DFT results

crystal  symmetry  method  elastic shear modulus [GPa]  modulus of elasticity [GPa]  Poisson's ratio ν  mass density [g/cm3]  bulk modulus under hydrostatic loading [GPa]  universal anisotropic index  lab value
La2Sn2O7  Fd-3m  r2SCAN  85.6  221  0.29  6.75  173  0.02  bulk modulus = 188.9 GPa (powder, ultrasonic resonance)
InGaSn3  P21/m  r2SCAN  7.4  21.0  0.41  6.69  39.3  2.1  -